DFT results

When wolframite-type NiMoO$_{4}$ [P2/c] ((010) in-plane biaxial strain of +2%) is calculated with MACE-MPA-0 (machine-learned potential) (remark: not the ground state), the lowest zone-center optical phonon frequency (negative if imaginary) is 73.73 1/cm.
We ran GGA-PBEsol on BaSrPBr [R3m] and found that its lowest zone-center optical phonon frequency (negative if imaginary) is 62.56 1/cm, its direction-averaged optical dielectric constant is 5.813, its average lattice thermal conductivity at 300 K is 1.471 W/m-K, its κ$_{L}$ perpendicular to c at 300 K is 1.790 W/m-K, its κ$_{ph}$ ∥ c at 300 K is 0.833 W/m-K and its mean phonon thermal conductivity κ$_{ph}$ at 300 K, excluding phonon-isotope scattering is 1.479 W/m-K.
When 2H-Ag ((11$\bar{2}$0) in-plane biaxial strain of -1%) is calculated with EAM (force field), the lowest zone-center optical phonon frequency (negative if imaginary) is 79.58 1/cm.
When trigonal MgZn$_{5}$O$_{6}$ (magnesium zinc oxide) [P3m1] is calculated with r²SCAN, the lowest zone-center optical phonon frequency (negative if imaginary) is 53.48 1/cm, the direction-averaged optical dielectric constant is 4.003 and the direction-averaged n(0) is 2.001.
When tetragonal LiYS$_{2}$ (lithium yttrium sulfide) [I4$_{1}$/amd] is calculated with GGA-PBEsol, the lowest zone-center optical phonon frequency (negative if imaginary) is 105.6 1/cm.
We ran r2SCAN+D3(BJ) on B2S3 [Cmc21] (+1% uniaxial strain along [100], other dimensions held) and found that its lowest zone-center optical phonon frequency (negative if imaginary) is 162.5 1/cm, its direction-averaged optical dielectric constant is 6.733 and its direction-averaged n(0) is 2.595.
We ran r²SCAN on rhombohedral RbBrF$_{2}$ [R$\bar{3}$m] (-2.25% biaxial strain in (0001), no Poisson relaxation) and found that its lowest zone-center optical phonon frequency (negative if imaginary) is 72.05 1/cm, its direction-averaged optical dielectric constant is 2.162, its direction-averaged n(0) is 1.470 and its birefringence Δn (n$_{e}$ − n$_{o}$) is 0.206.
We ran HSE on MoS3 [Imma] (+2% biaxial strain in the (001) plane, other dimensions held) and found that its lowest zone-center optical phonon frequency (negative if imaginary) is -283.1 1/cm.
We ran GGA-PBEsol on cubic LiCu$_{3}$TiTe$_{4}$ (lithium copper titanium telluride) [P$\bar{4}$3m] (+4.5% biaxial strain in (111), no Poisson relaxation) and found that its lowest zone-center optical phonon frequency (negative if imaginary) is 60.72 1/cm, its direction-averaged optical dielectric constant is 8.935 and its direction-averaged n(0) is 2.989.
When monoclinic Mo$_{2}$S$_{2}$SeTe [Cm] ((100) in-plane biaxial strain of +1%) is calculated with HSE06+D3(BJ), the lowest zone-center optical phonon frequency (negative if imaginary) is 113.3 1/cm.
We ran MACE-MPA-0 (machine-learned potential) on CoCu5 [P4/mmm] and found that its lowest zone-center optical phonon frequency (negative if imaginary) is 84.20 1/cm.
We ran GGA-PBEsol on tetragonal W$_{2}$B (tungsten boride) [I4/mcm] (ε_[100] = +1.5%, uniaxial) and found that its lowest zone-center optical phonon frequency (negative if imaginary) is -65.93 1/cm.
We ran SevenNet-0 (machine-learned potential) on trigonal NiPtSb$_{2}$ (nickel platinum antimonide) [P$\bar{3}$m1] and found that its lowest zone-center optical phonon frequency (negative if imaginary) is -32.72 1/cm.
When tetragonal intermetallic Rh$_{2}$PdZn$_{3}$ [P4/mmm] (4 GPa) is calculated with PET-OMAD-S (machine-learned potential), the lowest zone-center optical phonon frequency (negative if imaginary) is 110.3 1/cm.
We ran r²SCAN on tetragonal intermetallic Ti$_{4}$Cr [I4/m] ((001) in-plane biaxial strain of -1.5%) and found that its lowest zone-center optical phonon frequency (negative if imaginary) is 37.11 1/cm.
We ran HSE on rhombohedral BeCd$_{2}$ZnTe$_{4}$ (beryllium cadmium zinc telluride) [R3m] ((0001) in-plane biaxial strain of +2%) and found that its lowest zone-center optical phonon frequency (negative if imaginary) is 28.52 1/cm.
When tetragonal Tl$_{2}$CdSnTe$_{4}$ (thallium cadmium tin telluride) [I$\bar{4}$2m] is calculated with r²SCAN, the lowest zone-center optical phonon frequency (negative if imaginary) is 15.07 1/cm.
We ran PET-OMat-S (machine-learned potential) on D019 WCo$_{3}$ and found that its lowest zone-center optical phonon frequency (negative if imaginary) is 109.1 1/cm.
We ran r2SCAN+D4 on cubic Rb$_{3}$SeO$_{4}$H [P$\bar{4}$3m] and found that its lowest zone-center optical phonon frequency (negative if imaginary) is 30.06 1/cm, its direction-averaged optical dielectric constant is 2.429, its direction-averaged n(0) is 1.558 and its birefringence Δn (n$_{e}$ − n$_{o}$) is 0.000.
We ran GGA-PBEsol on CoPt2Cu [P4/mmm] and found that its lowest zone-center optical phonon frequency (negative if imaginary) is 87.68 1/cm.
When Sn2SSe [I41/amd] (on the lattice of Pb2SSe) is calculated with GGA-PBEsol, the lowest zone-center optical phonon frequency (negative if imaginary) is -88.72 1/cm.
We ran GGA-PBEsol on monoclinic SrTe$_{2}$ (strontium telluride) [C2/c] and found that its lowest zone-center optical phonon frequency (negative if imaginary) is 37.85 1/cm, its average lattice thermal conductivity at 300 K is 1.115 W/m-K and its mean phonon thermal conductivity κ$_{ph}$ at 300 K, excluding phonon-isotope scattering is 1.118 W/m-K.
Experiment gives GeO2 (P42/mnm) an electronic permittivity of 4.4 (along c). Experiment gives GeO2 (amorphous) a refractive index of 1.607 (at 589 nm). When GeO2 [Ima2] is calculated with GGA-PBEsol, the lowest zone-center optical phonon frequency (negative if imaginary) is 74.47 1/cm, the direction-averaged optical dielectric constant is 2.470 and the direction-averaged n(0) is 1.571.
We ran GGA-PBEsol on stannite Ag$_{2}$CdSnSe$_{4}$ and found that its lowest zone-center optical phonon frequency (negative if imaginary) is 27.69 1/cm.
We ran SevenNet-l3i5 (machine-learned potential) on monoclinic Y$_{6}$Ge$_{3}$Se$_{2}$S [C2/m] (+1.5% biaxial strain in (001), no Poisson relaxation) and found that its lowest zone-center optical phonon frequency (negative if imaginary) is 72.60 1/cm.
When Na2IrNi [R3m] is calculated with rVV10, the lowest zone-center optical phonon frequency (negative if imaginary) is 134.2 1/cm.
When TaNbCuAl3 [R3m] (+2% uniaxial strain along [1-100], other dimensions held) is calculated with GGA-PBEsol, the lowest zone-center optical phonon frequency (negative if imaginary) is 112.2 1/cm.
When rhombohedral LiThNTe [R$\bar{3}$m] is calculated with r2SCAN+D4, the lowest zone-center optical phonon frequency (negative if imaginary) is 68.51 1/cm, the direction-averaged optical dielectric constant is 6.872 and the direction-averaged n(0) is 2.622.
We ran r²SCAN on trigonal Hg$_{2}$Be$_{4}$S$_{3}$Se$_{3}$ [P3m1] and found that its lowest zone-center optical phonon frequency (negative if imaginary) is 24.08 1/cm.
We ran PET-OMat-S (machine-learned potential) on orthorhombic SrSb (strontium antimonide) [Immm] and found that its lowest zone-center optical phonon frequency (negative if imaginary) is 54.67 1/cm.
When MgHgZn2S4 [R3m] is calculated with r²SCAN, the lowest zone-center optical phonon frequency (negative if imaginary) is 29.26 1/cm.
We ran GGA-PBEsol on hexagonal intermetallic LaCuSn [P6$_{3}$mc] and found that its lowest zone-center optical phonon frequency (negative if imaginary) is 73.97 1/cm.